First-principles data

crystal & symmetry & case & experiment & theory & remark & formation energy [eV/atom] \\
\hline
monoclinic PtNi3GeSi3 & Pm & - & - & r²SCAN & - & -0.47 \\
PdPtSbCd & P3m1 & - & - & GGA-PBE & - & -0.33 \\
orthorhombic Zr4O7Te & Pmm2 & - & - & GGA-PBEsol & - & -3.04 \\
orthorhombic TaWMo2P4 & Pmm2 & - & - & GGA-PBE & - & -0.67 \\
tetragonal ZrSi2 & I4/mmm & - & ZrSi2 (Cmcm): formation enthalpy = -162 kJ/mol & GGA-PBE & - & -0.39 \\
GaBNAs & P3m1 & - & - & LDA & doubtful: it includes the strain energy of another functional's geometry & -0.43 \\
cubic AgAl5Se8 & F-43m & - & - & GGA-PBE & - & -0.74 \\
tetragonal SrCaPI & P4/mmm & - & - & GGA-PBE & doubtful: it includes the strain energy of another functional's geometry & -1.20 \\
orthorhombic Ga2CrO5 & Cmcm & - & - & PBE+U & - & -2.11 \\
Co3Ni & Pm-3m & - & - & r²SCAN & doubtful: it includes the strain energy of another functional's geometry & -0.02 \\
rhombohedral Pb4Sn3Se7 & R3m & - & - & LDA & - & -0.49 \\
trigonal Co5Pt2Cu & P3m1 & - & - & r²SCAN & doubtful: it includes the strain energy of another functional's geometry & 0.03 \\
monoclinic MnFeNi & Cm & - & - & SevenNet-0 (machine-learned potential) & - & 0.00 \\
calcite-type InBO3 & - & - & - & TPSS & doubtful: it includes the strain energy of another functional's geometry & -2.07 \\
orthorhombic HgPdSi2 & Cmcm & - & - & rev-vdW-DF2 & doubtful: it includes the strain energy of another functional's geometry & 0.02 \\
cubic NaO3Br & P213 & - & formation enthalpy = -334.1 kJ/mol (298.15 K, National Bureau of Standards evaluation of thermochemical measurements) & revPBE & doubtful: it includes the strain energy of another functional's geometry & -0.41 \\
B1 MgS & - & - & formation enthalpy = -79.4 kcal/mol (298 K) & GGA-PBEsol & - & -1.50 \\
tetragonal HfVTi2O8 & P422 & - & - & GGA-PBE & doubtful: it includes the strain energy of another functional's geometry & -3.00 \\
monoclinic CdZnSi2O6 & C2/c & - & - & LDA & doubtful: it includes the strain energy of another functional's geometry & -2.43 \\
monoclinic Sr2InSbN4 & C2/m & - & - & GGA-PBEsol & doubtful: it includes the strain energy of another functional's geometry & -0.28 \\
Li6MgCl8 & Fm-3m & - & - & rSCAN & doubtful: it includes the strain energy of another functional's geometry & -2.09 \\
rhombohedral AgLuS2 & R-3m & - & - & vdW-DF & - & -1.54 \\
trigonal NbMo3S4Se4 & P3m1 & - & - & LDA & doubtful: it includes the strain energy of another functional's geometry & -0.93 \\
tetragonal FeMnCdPb & P4mm & - & - & GGA-PBEsol & - & 0.51 \\
trigonal Ta3Ti3C4 & P3m1 & - & - & LDA & doubtful: it includes the strain energy of another functional's geometry & -0.62 \\
AlPS4 & I-4 & - & - & r²SCAN & - & -0.71 \\
rhombohedral PbSiSb2 & R3m & - & - & vdW-DF-C09 & - & 0.30 \\
trigonal In2BAlAs4 & P3m1 & - & - & GGA-PBE & doubtful: it includes the strain energy of another functional's geometry & 0.01 \\
B2 MoW & Pm-3m & - & - & PET-OMat-S (machine-learned potential) & - & -0.01 \\
Sr2HfGeO6 & Fm-3m & - & - & r2SCAN+D3(BJ)-ATM & - & -3.13 \\
trigonal GeSi3O8 & P312 & P312 ordered phase, 38% dissimilar pairs & - & MACE-MPA-0 (machine-learned potential) & - & -2.67 \\
tetragonal Ce2GaSb4As & I4mm & - & - & LDA & doubtful: it includes the strain energy of another functional's geometry & -0.56 \\